Calculated properties

Compound; Symmetry; System; Method; Remark; Result; observed
Zn2HfO4; C2/m; -0.5% biaxial strain in the (010) plane; mBEEF; -; calculated direct band gap 3.599 eV; -
W2Mo2Te5Se3; Pm; -; DFT (LDA); -; calculated energy gap 0.81 eV; -
KAgC2; P4/mmm; -0.75% biaxial strain in the (110) plane; PET-OMat-S (machine-learned potential); -; frequency of the lowest Γ-point optical mode (negative values denote imaginary frequencies) 68.30 cm-1; -
Pb5CdSe3Te3; P3m1; -; DFT-r2SCAN; without LO-TO splitting; ω_max(Γ) 142 cm-1; -
CsRbLi2Hg2Se4; Cmm2; on the lattice of CsRbLi2Hg2Te4; DFT-HSE06; -; calculated energy gap 2.64 eV; -
Sr3ZnO4; Cmmm; -; DFT-HSE06; -; calculated direct band gap 3.462 eV; -
Sr4AsBiO; I4mm; -; MGGAC; doubtful; reciprocal of the direction-averaged inverse hole effective mass 0.412 m_e; -
MnAu2; I4/mmm; on the lattice of TiAu2; vdW-DF-cx; -; "DOS within ~0.2 eV of EF 0.330 states/eV per atom; mean Fermi velocity ⟨vF⟩ 7.839 10⁵ m/s; spin polarization near the Fermi level -7.45 %; largest on-site spin moment 3.875 μB"; unstrained MnAu2 (I4/mmm): ordered moment = 3.6 μB (powder, for Mn, 0 K, neutron diffraction)
LaZnAsN; R3m; -; MACE-MPA-0 (machine-learned potential); doubtful: it relaxed to a cell whose proportions differ from the given one's by over 8%; "Hill shear modulus 10.41 GPa; VRH Young's modulus 29.52 GPa; elastic stiffness constant C11 69.42 GPa; elastic stiffness constant C12 61.46 GPa; elastic stiffness constant C13 45.55 GPa; elastic stiffness constant C33 93.69 GPa"; -
Ag3Sn4; R-3m; -; DFT-r2SCAN; without LO-TO splitting; ω_max(Γ) 165 cm-1; -
Ga2S5; I4/m; -; DFT-r2SCAN; -; E_form -0.43 eV per atom; -
LiZrPtGa; F-43m; +3% biaxial strain in the (001) plane; DFT-HSE06; -; calculated energy gap 1.65 eV; -
Hg2GeTe4; I-42m; -; MACE-MPA-0 (machine-learned potential); -; volume 36.4 Å³ per atom; -
Nb2NiAl3; P63/mmc; -; DFT-r2SCAN; -; ρ(300 K) 17.6 μΩ cm; -
Ti5MoAu2; P-4m2; -; DFT-r2SCAN; -; "phonon contribution to the basal-plane electrical resistivity at 300 K 46.07 μΩ cm; phonon-induced electrical resistivity in the c direction at 300 K 83.66 μΩ cm; λ 0.403; electronic mean free path at T = 300 K 3.515 nm"; -
CuGaSeTe; I212121; +1.6% biaxial strain in the (100) plane; vdW-DF3-opt2; -; calculated energy gap 0.00 eV; CuGaSeTe (I-42d): band gap = 1.4 eV (film, optical transmittance and reflectance)